Computed values

Crystal & Space group & System & Theory & Remark & Cell volume per atom [Å³/atom] & expt. \\
\hline
Nb3Au2 & I4/mmm & +1% biaxial strain in the (001) plane & r2SCAN & - & 18 & unstrained Nb3Au2 (I4/mmm): volume = 17.34 Å³/atom (diffraction) \\
RhCo3Ag3Cu & No. 115 & - & r2SCAN & doubtful: it relaxed to a cell whose proportions differ from the given one's by over 8% & 14 & - \\
Ni3Co & No. 194 & (0001) plane strained biaxially by +1.2% & EAM (force field) & - & 11 & - \\
Bi2Te3 & I41md & - & PBEsol & - & 36 & Bi2Te3 (R-3m): volume = 33.87 Å³/atom (diffraction) \\